At the HSE06@PBE level, monoclinic AsB3O6 in C2 ([001] axis strained by +3%, remaining dimensions unchanged) shows a calculated E_g (direct) of 6.159 eV. According to PBE, hexagonal Mg4MnRh in P6222 has a max. atomic spin moment m_s of 3.650 μ_B. According to LAK, tetragonal HfTi6N7 in I4/mmm ((001) in-plane biaxial strain of +2%) has a DOS near E_F (about ±0.4 eV) of 0.423 states/eV per atom. At the revPBE level, monoclinic ordered GaP0.625As0.375 in Pm ((100) in-plane biaxial strain of +1%) shows a V/N of 23.0 Å³/atom. At the PBEsol level, trigonal ordered W0.5Mo0.5N in P3m1 shows a DOS near E_F (about ±0.2 eV) of 0.677 states/eV per atom and an average Fermi velocity of 3.517 10⁵ m/s. At the PET-MAD-S 1.6 (machine-learned potential) level, tiemannite (HgSe) ((111) in-plane biaxial strain of +2.4%) shows a lowest q = 0 optical phonon frequency ν_opt (minus sign if imaginary) of 99.21 cm-1. At the PBEsol level, cubic V6CoNi in Pm-3 shows a lattice parameter along the a axis of 4.600 angstrom, a volumetric mass density of 7.221 g/cc, a nearest-neighbor distance averaged over all atoms of 2.360 angstrom, a minimum first-shell distance around Ni of 2.574 angstrom and a maximum first-shell bond length around nickel of 2.574 angstrom. At the r2SCAN+D3(BJ) level, monoclinic In3PAs2 in C2 (C2 ordered phase, 56% dissimilar pairs) (remark: doubtful: it includes the strain energy of another functional's geometry) shows a configurational energy relative to the ordered C2 structure containing 50% unlike pairs of 0.873 meV/atom. According to PBEsol, NbW2Mo in Cmm2 (-3% biaxial strain in the (010) plane) has a V/N of 15.5 Å³/atom. At the PBEsol level, rhombohedral NaInSe2 in R-3m (+2.4% [1-100] uniaxial strain) shows a V/N of 24.1 Å³/atom. Experimentally, unstrained NaInSe2 (R-3m) has a volume of 23.79 Å³/atom (diffraction). According to PBEsol, monoclinic ScGaO3 in C2/m (-1% [100] uniaxial strain) has an electron band mass of 0.43 m0. According to PBE, B27 TiSi ([010]–[100] shear strain: +3.6%) has a calculated E_g of 0.00 eV. Measurements on unstrained TiSi (Pnma) find a band gap of 0 eV (metallic, no gap). At the PBEsol level, rhombohedral Y3ScO6 in R-3 shows a formation energy of -3.70 eV/atom. According to SevenNet-l3i5 (machine-learned potential), Pb2GaSbO6 in P4/mmm (+0.75% uniaxial strain along [110]) has a V/N of 13.0 Å³/atom. According to PBE, monoclinic Hf2TiVN4 in P2/m has a V/N of 10.6 Å³/atom. At the PET-OMat-S (machine-learned potential) level, monoclinic NiAuIn2 in P2/m ((100) in-plane biaxial strain of -0.75%) shows a strain-induced change in total energy of 0.662 meV/atom and an avg. in-plane stress (+ = tension) of -0.712 GPa.